crystal, space group, system, measured, method, remark, result
AlRu2Sc2, Immm, +1.6% biaxial strain in the (001) plane, -, LDA, -, calculated band-gap energy 0.00 eV
ordered Ga0.25Al0.75N, R3m, -, "Ga0.25Al0.75N (alloy, wurtzite, P63mc): band gap = 5.25 eV (film, 300 K, deep-UV photoluminescence)", MS2, -, calculated smallest valence-to-conduction band gap at the same k-point 3.307 eV
ScS, P-6m2, -, -, r²SCAN, -, density of states within about 0.2 eV of the Fermi energy 1.353 states/eV per atom; average vF 2.217 10⁵ m/s; G_VRH 65.55 GPa; Young's modulus E in the Hill approximation 162.1 GPa; elastic modulus C11 165.5 GPa; elastic modulus C12 65.97 GPa
Sr2Ca4TeSe5, C2, -, -, PBEsol, -, formation energy from the elements -1.97 eV per atom
Ca2PdAl3, R-3m, -, -, HSE06, -, density of states within about 0.2 eV of the Fermi energy 0.427 states/eV per atom
CdBeGe2P4, I-4, -, -, PET-OMAD-S (machine-learned potential), -, G_VRH 43.02 GPa; Young's modulus E in the Hill approximation 109.3 GPa; elastic modulus C11 118.7 GPa; elastic modulus C12 60.13 GPa; elastic modulus C13 59.26 GPa; elastic modulus C33 120.5 GPa
InAlSi2O7, C2, -, -, SevenNet-l3i5 (machine-learned potential), -, G_VRH 63.56 GPa; Young's modulus E in the Hill approximation 169.0 GPa; highest zone-center phonon frequency of the computed cell 1057 cm^-1; alloy formation enthalpy from the C2/m parent compounds In2Si2O7 and Al2Si2O7 -4.297 meV per atom; isotropic Poisson ratio (VRH) 0.329; longitudinal sound velocity vl (polycrystalline) 7.667 km/s
BeNaSb, P4/nmm, -, -, HSE06, -, calculated band-gap energy 1.04 eV
Ir5V, P4/mmm, -, -, HSE06, -, density of states within about 0.2 eV of the Fermi energy 0.668 states/eV per atom; G_VRH 200.3 GPa; Young's modulus E in the Hill approximation 508.3 GPa; elastic modulus C11 695.6 GPa; elastic modulus C12 157.9 GPa; elastic modulus C13 255.1 GPa
ordered Hg0.8Zn0.2S, I-4m2, -, -, r²SCAN, without LO-TO splitting, ω_max(Γ) 283 cm^-1
Cd6SSe4Te, P3m1, -, -, vdW-DF-C09, -, formation energy from the elements -0.47 eV per atom
PtMo2Nb, P42/mmc, -, -, PBEsol, -, B0 266 GPa
CaCsCl3, P4/mbm, -, -, LDA, -, V/N 28.8 Å³ per atom
NaICl6, R-3, -, -, r2SCAN-L, -, effective mass of electrons 2.96 m0
CdGa2S4, P-42m, -, "CdGa2S4 (thiogallate, I-4): smallest direct gap = 3.25 eV (300 K, forbidden transition, optical)", RS-DDH, -, calculated smallest valence-to-conduction band gap at the same k-point 3.172 eV
SnRbAs, R3m, -, -, HSE06, -, formation energy from the elements -0.40 eV per atom